Computed values

Crystal & Symmetry & Method & V/N [Å³/atom] & lab value \\
\hline
Sc$_2$Hf$_2$C$_3$Cl$_2$ & P-3m1 & r2SCAN meta-GGA & 15.7 & - \\
Na$_5$Bi$_6$Te$_{12}$ & P-3m1 & r2SCAN+rVV10 & 32.6 & - \\
As2Se5 & Fdd2 & r2SCAN+rVV10 & 30.6 & - \\
Sr$_2$Nb$_2$O$_5$N & P4/nbm & r2SCAN meta-GGA & 13.0 & - \\
GeS & Pmn21 & r2SCAN+rVV10 & 23.4 & GeS (Pnma): volume 20.54 Å³/atom (diffraction) \\
NaZr2Nb2Ge2O & P4/nmm & r2SCAN meta-GGA & 17.9 & - \\
Mn$_8$CoNiPt$_6$ & Cmmm & r2SCAN meta-GGA & 14.0 & - \\
Mg$_4$NiTe$_4$ & R3m & r2SCAN+rVV10 & 29.5 & - \\
NaLi$_2$In$_3$Rh$_4$F$_{24}$ & R-3 & r2SCAN meta-GGA & 12.6 & - \\
PrCoSi & P4/nmm & r2SCAN meta-GGA & 19.5 & - \\
iron arsenide & P4/nmm & r2SCAN meta-GGA & 21.1 & FeAs (Pnma): volume 13.81 Å³/atom (diffraction) \\
Ni$_{11}$Ge$_3$Se$_2$ & I4/mmm & r2SCAN+rVV10 & 12.7 & - \\
Sn$_3$O$_4$F$_4$ & P-1 & r2SCAN+rVV10 & 12.6 & - \\
Sc8C4S2IBr & Pmm2 & r2SCAN meta-GGA & 16.7 & - \\
Zr$_3$Zn$_3$N & Fd-3m & r2SCAN meta-GGA & 15.7 & - \\
ScTi3Ni12 & P-6m2 & r2SCAN meta-GGA & 11.6 & - \\
CuAu & I4$_1$/amd & r2SCAN meta-GGA & 14.6 & CuAu (P4/mmm): volume 14.39 Å³/atom (diffraction) \\
24R-silicon carbide & - & r2SCAN meta-GGA & 10.5 & volume 10.37 Å³/atom (24-layer polytype, diffraction) \\
Sn4Se3S5 & P3m1 & r2SCAN+rVV10 & 24.3 & - \\
scheelite strontium tungstate & I4$_1$/a & r2SCAN+U & 14.7 & - \\
Sr2TiGeO6 & P4/mmm & r2SCAN meta-GGA & 11.4 & - \\
Na$_2$Ag$_5$CuO$_8$ & P-4m2 & r2SCAN meta-GGA & 12.2 & - \\
GeAs$_4$Se$_8$ & F-43m & r2SCAN+rVV10 & 25.4 & - \\
thorium silicate & I4$_1$/amd & r2SCAN meta-GGA & 13.5 & volume 13.45 Å³/atom (diffraction) \\
Sc$_2$TaS$_6$ & P-31m & r2SCAN+D4 & 21.3 & - \\
LaInSbN & P3m1 & HSE06 hybrid DFT & 25.2 & - \\
LuFe$_4$P$_2$ & P4$_2$/mnm & r2SCAN meta-GGA & 13.5 & - \\
B33 ZrNi & Cmcm & r2SCAN meta-GGA & 16.5 & volume 16.65 Å³/atom (diffraction) \\
TlSi$_3$As$_3$ & P6$_3$/m & r2SCAN+rVV10 & 25.3 & - \\
ZnGa$_2$Se$_2$S$_2$ & C2 & r2SCAN+rVV10 & 22.1 & - \\
IrInSi$_3$P$_4$ & P1 & r2SCAN meta-GGA & 18.0 & - \\
Co$_5$Ir & R3m & r2SCAN meta-GGA & 11.7 & - \\